{"compound": "Ga4P3Sb", "space_group": "I-42m", "method": "DFT (PBEsol)", "a [Å]": 5.606, "c lattice constant [Å]": 11.18, "density [g/cc]": 4.667, "average nearest-neighbour interatomic distance [Å]": 2.391, "shortest nearest-neighbor distance [Å]": 2.354}
{"compound": "Zn2Mg6SeS5Te2", "space_group": "Fmm2", "method": "SevenNet-0 (machine-learned potential)", "K_0 [GPa]": 46}
{"compound": "Ga3Al5Ge4O20", "space_group": "P1", "method": "DFT (PBEsol)", "spectral reflectance at 589 nm [%]": 8.897, "index of refraction n for 589 nm light": 1.850, "extinction coefficient κ (λ = 589 nm)": 0.000, "index of refraction n for 193 nm light": 2.031, "extinction coefficient κ (λ = 193 nm)": 0.467}
{"compound": "AlCoMo3Nb3", "space_group": "R3", "system": "Fe_Co defect, 1 in 4", "method": "DFT (r2SCAN)", "energy of substitution [eV]": 0.13}
{"compound": "Rb2Co2NiS4", "space_group": "Fmmm", "method": "r2SCAN+rVV10", "highest spin moment of any atom [μB]": 1.013}
{"compound": "MnAl (manganese aluminum)", "space_group": "Pm-3m", "system": "Co_Al defect, 1 in 16", "method": "hybrid DFT (HSE06)", "remark": "doubtful: it includes the strain energy of another functional's geometry", "energy of substitution [eV]": -1.09}
{"compound": "Ni4Fe5Mn", "space_group": "P4mm", "method": "DFT (PBEsol)", "DOS within ~0.2 eV of E_F [states/eV per atom]": 0.914, "degree of spin polarisation around E_F [%]": 14.75, "Voigt–Reuss–Hill shear modulus [GPa]": 86.10, "aggregate Young's modulus Y (VRH) [GPa]": 226.5, "elastic modulus C11 [GPa]": 406.0, "elastic modulus C12 [GPa]": 40.82}
{"compound": "Co3RuSc4", "space_group": "P4/mmm", "system": "Ta_Sc defect (next to 8 Co), 1 in 16", "method": "DFT (r2SCAN)", "remark": "doubtful", "energy of substitution [eV]": -1.59}
{"compound": "(100)-oriented PtTe5 surface", "space_group": "Cmmm", "system": "4.1 Å film", "method": "hybrid DFT (HSE06)", "remark": "doubtful", "DOS within ~0.2 eV of E_F [states/eV per atom]": 0.509}
{"compound": "Na2KCsTe2", "space_group": "P4mm", "system": "V_K (q = 0) defect, 24-atom cell, from the pure elements", "method": "DFT (PBEsol)", "defect formation enthalpy ΔH_f [eV]": 2.61}
{"compound": "(101)-oriented Bi2Fe surface", "space_group": "I4/mcm", "system": "10.9 Å film", "method": "HSE12", "DOS within ~0.2 eV of E_F [states/eV per atom]": 0.277, "degree of spin polarisation around E_F [%]": 25.74}
{"compound": "Co2Ge (dicobalt germanide)", "space_group": "Pnma", "system": "(100) face, 4.9 Å film", "method": "DFT (r2SCAN)", "average nearest-neighbour interatomic distance [Å]": 2.358, "film thickness (nucleus to nucleus) [Å]": 4.036, "shortest nearest-neighbor distance [Å]": 2.332}
{"compound": "Mg3BN3", "space_group": "P4/mmm", "system": "Ge substituting for B, 1 in 8", "method": "DFT (LDA)", "remark": "doubtful", "total spin moment m_s of the cell [μB]": 0.000, "highest spin moment of any atom [μB]": 0.000}
{"compound": "LaFI2", "system": "Bi_La defect in a sheet, 1 in 9", "method": "optB88-vdW", "energy of substitution [eV]": 5.62}
{"compound": "(101)-oriented SnV2 surface", "space_group": "I4/mmm", "system": "9.1 Å film", "method": "DFT (PBEsol)", "specific surface energy [J m-2]": 2.18}
{"compound": "K3B6O10Br", "space_group": "R3m", "system": "Sr substituting for K, 1 in 6", "method": "hybrid DFT (HSE06)", "calculated maximum gap around the Fermi energy [eV]": 4.482, "calculated HOMO-LUMO gap [eV]": 1.877, "total spin moment m_s of the cell [μB]": 1, "highest spin moment of any atom [μB]": 0.111}
{"compound": "CaLa4N4", "space_group": "I4/m", "system": "(100) surface, 8.2 Å film", "method": "DFT (r2SCAN)", "DOS within ~0.2 eV of E_F [states/eV per atom]": 0.386}
{"compound": "BiNiAu", "space_group": "F-43m", "system": "Au_Bi (q = 0) defect, 24-atom cell, from the pure elements", "method": "DFT (LDA)", "defect formation enthalpy ΔH_f [eV]": 1.05}
{"compound": "AlAuTi", "system": "(11-20)-oriented slab, about 11 Å thick, with In for the outermost Al", "method": "HISS", "DOS within ~0.2 eV of E_F [states/eV per atom]": 0.389}
{"compound": "ZrZn3", "space_group": "P63/mmc", "system": "(0001) surface, 4.3 Å film", "method": "MS-B86bl", "WF [eV]": 4.22}
{"compound": "InK4Br5", "space_group": "I4/m", "method": "HISS", "CBM effective mass [mₑ]": 0.51}
{"compound": "(11-20)-oriented HgCdMg2Te4 surface", "space_group": "P3m1", "system": "6.9 Å film", "method": "HISS", "valence band maximum below the vacuum level [eV]": 6.16}
{"compound": "TiS2I2", "system": "Cl_S defect (site 1 of 2) in a sheet, 1 in 12", "method": "HSE12", "remark": "doubtful: the run may have ended in a false, metastable or unconverged electronic or spin state", "valence band maximum below the vacuum level [eV]": 6.85}
{"compound": "(110)-oriented AuPtCaSr surface", "space_group": "F-43m", "system": "7.6 Å film", "method": "DFT (r2SCAN)", "average nearest-neighbour interatomic distance [Å]": 3.057, "film thickness (nucleus to nucleus) [Å]": 5.551, "shortest nearest-neighbor distance [Å]": 2.944}
{"compound": "Cu2GaAlO4", "space_group": "Pmma", "system": "neutral Ga-on-Cu antisite (site 2 of 2), 32-atom cell", "method": "hybrid DFT (HSE06)", "calculated maximum gap around the Fermi energy [eV]": 1.305, "calculated HOMO-LUMO gap [eV]": 1.305, "observed": "undoped CuAl0.5Ga0.5O2 (alloy, R-3m): band gap 2.84 eV (optical absorption)"}
{"compound": "GaPSe4", "space_group": "P-42c", "system": "S_Se defect, 1 in 32", "method": "r2SCAN+D3(BJ)-ATM", "energy of substitution [eV]": -0.31}
{"compound": "CdCu2Yb5", "space_group": "I4/mcm", "system": "V_Yb (q = 0) defect (14-fold site), 32-atom cell, from the pure elements", "method": "DFT (PBEsol)", "defect formation enthalpy ΔH_f [eV]": 1.44}
{"compound": "W3TaS2Se6", "space_group": "P-6m2", "system": "S_Se (q = 0) defect (site 2 of 3), 48-atom cell", "method": "rev-vdW-DF2", "DOS within ~0.4 eV of E_F [states/eV per atom]": 0.182}
{"compound": "NbMnAs", "space_group": "P-62m", "system": "(10-10) surface, 16.7 Å film", "method": "hybrid DFT (HSE06)", "remark": "not the ground state", "DOS within ~0.2 eV of E_F [states/eV per atom]": 0.391, "degree of spin polarisation around E_F [%]": -2.87, "highest spin moment of any atom [μB]": 3.970}
{"compound": "Au3In5Sn", "space_group": "Imm2", "method": "MACE-MPA-0 (machine-learned potential)", "lowest zone-centre optic mode frequency (negative when imaginary) [1/cm]": 44.08}
{"compound": "ZrTiCSe", "space_group": "P-6m2", "method": "hybrid DFT (HSE06)", "DOS within ~0.4 eV of E_F [states/eV per atom]": 0.223}
{"compound": "Nb2TiZr2N5", "space_group": "I4mm", "system": "O_N defect (next to 2 Nb and 4 Zr), 1 in 25", "method": "DFT (r2SCAN)", "remark": "doubtful", "energy of substitution [eV]": -2.13}